DFT results

trigonal LiNbO3
functional: DFT (LDA)
cell volume per atom: 10.2 Å³/atom
expt.: volume = 10.62 Å³/atom (diffraction)

monoclinic Hg2Al3InTe8 [C2]
functional: MACE-MPA-0+D3(BJ) (machine-learned potential)
cell volume per atom: 33.0 Å³/atom

tetragonal HfZrN2 [P4/mmm]
functional: WC
cell volume per atom: 11.7 Å³/atom

Li3YBi2 [P-3m1]
functional: DFT-PBE
cell volume per atom: 22.8 Å³/atom

TiPt2S2Se4 [Cm]
functional: PBE+D3(BJ)
cell volume per atom: 19.9 Å³/atom

tetragonal CuIr [P4/mmm]
functional: DFT-PBE
cell volume per atom: 13.5 Å³/atom

tetragonal VTaC2 [P4/mmm]
functional: r²SCAN+SOC
cell volume per atom: 10.2 Å³/atom

monoclinic ScInAl2O6 [Cm]
functional: MACE-MPA-0+D3(BJ) (machine-learned potential)
cell volume per atom: 11.6 Å³/atom

monoclinic Cd4ZnSe5 [Cm]
functional: DFT-PBEsol
cell volume per atom: 26.8 Å³/atom

zinc-blende GeC [F-43m]
functional: WC
cell volume per atom: 12.0 Å³/atom

trigonal Al2Cu [P-3m1]
functional: EAM (force field)
cell volume per atom: 13.8 Å³/atom
expt.: Al2Cu (I4/mcm): volume = 14.96 Å³/atom (diffraction)

zircon-type LaPO4
functional: SevenNet-0 (machine-learned potential)
cell volume per atom: 14.0 Å³/atom
expt.: LaPO4 (P21/c): volume = 12.74 Å³/atom (diffraction)